{"formula": "RuPtAl2", "sg": "P4/mmm, #123", "xc": "r2SCAN meta-GGA", "compression modulus [GPa]": 217}
{"formula": "Y2Ir3Al", "sg": "R-3m, #166", "xc": "r2SCAN meta-GGA", "compression modulus [GPa]": 172}
{"formula": "MoTc2Si", "sg": "P4/mmm, #123", "xc": "GGA-PBEsol", "compression modulus [GPa]": 290}
{"formula": "Na4Li2O", "sg": "P-3m1, #164", "xc": "r2SCAN meta-GGA", "compression modulus [GPa]": 15}
{"formula": "Ag4WO5", "sg": "I-4, #82", "xc": "r2SCAN+U", "compression modulus [GPa]": 35}
{"formula": "Pt7I8Br6", "sg": "P1", "xc": "r2SCAN meta-GGA", "compression modulus [GPa]": 9}
{"formula": "ZrAt2", "sg": "P63/mmc", "xc": "r2SCAN+D4", "compression modulus [GPa]": 25}
{"formula": "Pb3Cu8ZnO8", "sg": "C2, #5", "xc": "r2SCAN+U", "compression modulus [GPa]": 61}
{"formula": "Nb3TeIBr3Cl3", "sg": "P3m1", "xc": "r2SCAN+rVV10", "compression modulus [GPa]": 25}
{"formula": "CaAl2C2", "sg": "P6_3/mmc, #194", "xc": "r2SCAN meta-GGA", "compression modulus [GPa]": 130}
{"formula": "Ho2Pt", "sg": "Pnma, #62", "xc": "r2SCAN meta-GGA", "compression modulus [GPa]": 79}
{"formula": "Mo3Al2Ge4", "sg": "C222", "xc": "r2SCAN meta-GGA", "compression modulus [GPa]": 176}
{"formula": "ordered Hf0.5Ti0.5O2", "sg": "P2/c, #13", "xc": "r2SCAN meta-GGA", "compression modulus [GPa]": 166, "expt.": "Hf0.5Ti0.5O2 (columbite-type (alpha-PbO2), disordered cations, Pbcn): bulk modulus 147 GPa (ceramic, 300 K, high-pressure x-ray diffraction)"}
{"formula": "Zr2Rh5PtB", "sg": "I4mm", "xc": "r2SCAN meta-GGA", "compression modulus [GPa]": 238}
{"formula": "Mn2AlHf2N5", "sg": "R3m, #160", "xc": "r2SCAN meta-GGA", "compression modulus [GPa]": 188}
{"formula": "ScMgSb", "sg": "P4/nmm, #129", "xc": "r2SCAN+rVV10", "compression modulus [GPa]": 59}
{"formula": "ScZrSb2", "sg": "P4/mmm, #123", "xc": "r2SCAN+rVV10", "compression modulus [GPa]": 87}
{"formula": "Re3H", "sg": "P-3m1, #164", "xc": "r2SCAN meta-GGA", "compression modulus [GPa]": 373}
{"formula": "CuCo2O4", "sg": "I41/amd", "xc": "r2SCAN+U", "compression modulus [GPa]": 210}
{"formula": "TiMo7", "sg": "P4/mmm", "xc": "r2SCAN meta-GGA", "compression modulus [GPa]": 252}
{"formula": "Cs2BaSb", "sg": "F-43m, #216", "xc": "r2SCAN meta-GGA", "compression modulus [GPa]": 15}
{"formula": "L12 PdCu3", "sg": "Pm-3m, #221", "xc": "GGA-PBEsol", "compression modulus [GPa]": 178}
{"formula": "ordered W0.5Mo0.5B4", "sg": "P-6m2, #187", "xc": "r2SCAN meta-GGA", "compression modulus [GPa]": 297}
{"formula": "Sc4Pd3AuHg4", "sg": "P4mm, #99", "xc": "r2SCAN meta-GGA", "compression modulus [GPa]": 113}